Computed values

AM05 gives half-Heusler zirconium nickel stannide (F$\bar{4}$3m, No. 216) (+2% biaxial strain in the (001) plane, other dimensions held) a calculated smallest direct gap of 0.844 eV. In the lab, unstrained ZrNiSn (half-Heusler, F-43m) shows a smallest direct gap of 1.0 eV (single crystal, optical reflectivity with Kramers-Kronig analysis). r²SCAN gives AlB2-type titanium diboride (-3% biaxial strain in the (11-20) plane, other dimensions held) a density of states within about 0.2 eV of the Fermi level of 0.112 states/eV per atom, an energy relative to the unstrained cell of 35.42 meV/atom and a mean in-plane stress, positive in tension of -23.32 GPa. CHGNet 0.3.0 (machine-learned potential) predicts that L10 NiFe has a lowest optical phonon at the zone centre (negative if imaginary) of 129.3 cm⁻¹. RPBE gives tetragonal TaNbO$_{5}$ (I4mm, No. 107) (at 8 GPa) a calculated band gap of 1.52 eV. RPBE gives rock-salt indium mononitride (Fm$\bar{3}$m, No. 225) (+0.75% biaxial strain in the (001) plane) (remark: doubtful) a density of states within about 0.2 eV of the Fermi level of 0.021 states/eV per atom. PBE+D3(BJ) gives rhombohedral VMn$_{3}$O$_{8}$ (R$\bar{3}$m, No. 166) (+0.75% uniaxial strain along [11-20]) a mean transverse strain of -0.168 %. PBE gives TiRuO4 (Cmmm) (-1.5% biaxial strain in the (100) plane) a longest distance from O to its first shell of neighbours of 2.001 Å and a strain normal to the (100) plane of 0.507 %. PBE gives rhombohedral Er$_{2}$Cr$_{15}$Al$_{2}$ (R$\bar{3}$m, No. 166) a volume of 13.7 Å³/atom. HSE06@PBE predicts that trigonal Ga$_{5}$AlN$_{6}$ (P3m1, No. 156) (-2.4% biaxial strain in the (0001) plane) has a calculated smallest direct gap of 3.583 eV. PBE predicts that rhombohedral AgCrSe$_{2}$ (silver chromium diselenide) (R3m, No. 160) (-1.5% biaxial strain in the (11-20) plane) has a net moment of 0.75 μB/atom. In the lab, unstrained AgCrSe2 (hexagonal delafossite-type, polar R3m) shows a saturation moment per atom of 0.7 μB (single crystal, in a saturating field, pulsed-field magnetization). PBEsol predicts that orthorhombic Y$_{3}$GaN$_{4}$ (Cmmm, No. 65) (on the lattice of Y3InN4) has an elastic Debye temperature of 453.2 K. PBE predicts that rhombohedral Hf$_{2}$Ti$_{2}$C$_{3}$N (R3m, No. 160) (at 6 GPa) has a volume of 11.0 Å³/atom. Stillinger-Weber (force field) gives Zn5Se2Te3 (I-4m2) a shear modulus (Hill average) of 29.02 GPa, a Young's modulus (Hill average) of 76.52 GPa, an elastic constant C11 of 116.4 GPa, an elastic constant C12 of 44.54 GPa, an elastic constant C13 of 53.94 GPa and an elastic constant C33 of 94.89 GPa. PBE+D3(BJ) gives cubic WS$_{3}$ (tungsten(VI) sulfide) (Pm$\bar{3}$m, No. 221) a density of states within about 0.2 eV of the Fermi level of 0.631 states/eV per atom, a mean Fermi velocity of 5.262 10⁵ m/s and an energy relative to the P4/nmm structure of 46.95 meV/atom. PBEsol predicts that hexagonal Ba$_{3}$N (P6$_{3}$/mcm, No. 193) has a density of states within about 0.2 eV of the Fermi level of 0.767 states/eV per atom. PBEsol gives trigonal ordered W$_{0.5}$Mo$_{0.5}$N (P$\bar{3}$m1, No. 164) (+2.4% biaxial strain in the (0001) plane) a density of states within about 0.2 eV of the Fermi level of 0.443 states/eV per atom, a mean Fermi velocity of 7.176 10⁵ m/s, an energy relative to the unstrained cell of 23.10 meV/atom and a mean in-plane stress, positive in tension of 15.47 GPa. GFN1-xTB (tight binding) gives monoclinic ordered Ge$_{0.5625}$Si$_{0.4375}$ (Pm, No. 6) (remark: doubtful: the gap is so narrow that the bands may be crossed or inverted) a calculated band gap of 0.06 eV. PBEsol gives trigonal YGaN$_{2}$ (P3m1, No. 156) a volume of 14.6 Å³/atom. r2SCAN+D3(BJ) predicts that AsI3 (R-3) (at 1 GPa) has a lowest optical phonon at the zone centre (negative if imaginary) of 41.52 cm⁻¹. LDA gives trigonal SbVS$_{4}$ (P3m1, No. 156) (-3% biaxial strain in the (0001) plane) a density of states within about 0.2 eV of the Fermi level of 0.574 states/eV per atom, a spin polarisation near the Fermi level of 1.29 % and a largest spin moment on one atom of 0.478 μB. PBE gives orthorhombic PbPdO$_{2}$ (lead palladium oxide) (Imma, No. 74) (+1.5% uniaxial strain along [001]) an energy relative to the unstrained cell of 0.360 meV/atom and a uniaxial stress, positive in tension of 0.579 GPa. rev-vdW-DF2 gives trigonal PbSi$_{5}$C$_{3}$Ge$_{3}$ (P3m1, No. 156) a lattice constant a of 3.165 Å, a lattice constant c of 22.10 Å, a density of 5.211 g/cm³, a mean distance to the nearest neighbour of 2.210 Å, a shortest distance from Ge to its first shell of neighbours of 2.434 Å and a longest distance from Ge to its first shell of neighbours of 2.607 Å. PBE gives a two-dimensional (2D) nanosheet of GaTe (gallium monotelluride) a hole mass (harmonic mean over directions) of 1.867 m_e. PBE+U gives rhombohedral Ba$_{2}$NiCo$_{2}$O$_{6}$ (R$\bar{3}$m, No. 166) a volume of 14.9 Å³/atom. PBEsol gives CaZrPd4Bi2 (R-3m) a lattice constant a of 4.768 Å, a lattice constant c of 24.00 Å, a density of 10.28 g/cm³, a mean distance to the nearest neighbour of 2.788 Å, a shortest distance from Zr to its first shell of neighbours of 2.666 Å and a longest distance from Zr to its first shell of neighbours of 2.848 Å. LDA gives cubic perovskite lanthanum aluminium oxide a volume of 10.5 Å³/atom. As measured, it has a volume of 11.08 Å³/atom (diffraction). PBEsol+U gives cubic La$_{2}$TiCoO$_{6}$ (Fm$\bar{3}$m, No. 225) (at 16 GPa) a calculated band gap of 0.00 eV. PET-OMat-S (machine-learned potential) gives orthorhombic MnCrC$_{2}$ (Amm2, No. 38) (remark: without LO-TO splitting) a top optical phonon of 905 cm-1. PBEsol predicts that monoclinic MgZn$_{2}$O$_{3}$ (Cm, No. 8) has a shortest distance from Zn to another atom of 1.971 Å. LDA predicts that tetragonal Cd$_{4}$SnSeTe$_{4}$ (P4mm, No. 99) (on the lattice of Pb4SnSeTe4) (remark: doubtful) has a density of states within about 0.2 eV of the Fermi level of 0.482 states/eV per atom. r²SCAN gives orthorhombic AgBiPCl (Pmn2$_{1}$, No. 31) a calculated smallest direct gap of 0.746 eV. PBE predicts that cubic AgVO$_{3}$ (silver vanadium trioxide) (Fd$\bar{3}$m, No. 227) has a volume of 12.4 Å³/atom. In the lab, AgVO3 (C2/c) shows a volume of 14.08 Å³/atom (diffraction).